Calculated properties

| Crystal | Symmetry | Case | Functional | Remark | Result | measured |
|---|---|---|---|---|---|---|
| HfZrO3Te | - | 2D form, +1% uniaxial strain along the shortest lattice vector | PET-MAD-S 1.6 (machine-learned potential) | - | strain energy E_s 0.695 meV per atom; uniaxial stress (tension positive) 1.099 N/m | - |
| HfZrS2Se2 | #5 | C2 atomic arrangement with 50% mixed pairs | PBE | doubtful: it includes the strain energy of another functional's geometry | energy measured from that of the C2 ordering with an unlike-pair fraction of 67% -0.022 meV per atom | - |
| Sr2TiPbO6 | #123 | - | HSE06 | - | calculated electronic band gap 1.55 eV | - |
| fcc ScH2 | - | biaxially strained by +1% in the (001) plane | r2SCAN | - | lowest zone-center optical phonon frequency (negative if imaginary) 978.2 1/cm | - |
| NbP | I41md | - | r2SCAN | - | bulk modulus K 194 GPa | bulk modulus = 207 GPa (synchrotron XRD in a diamond anvil cell) |
| InS | C2/m | +0.5% biaxial strain in the (001) plane | r²SCAN+rVV10 | - | harmonic average of the effective mass of holes over crystal directions 0.366 m_0; strain energy E_s 0.290 meV per atom; average in-plane stress (tensile positive) 0.395 GPa | - |
| Sn2NF | Pmn21 | -3% uniaxial strain along [100] | GLLB-SC | doubtful | calculated E_g^dir 0.731 eV | - |
| alpha-GeTe | R3m | at 4 GPa | PBE | - | volume strain ε_V -8.768 % | - |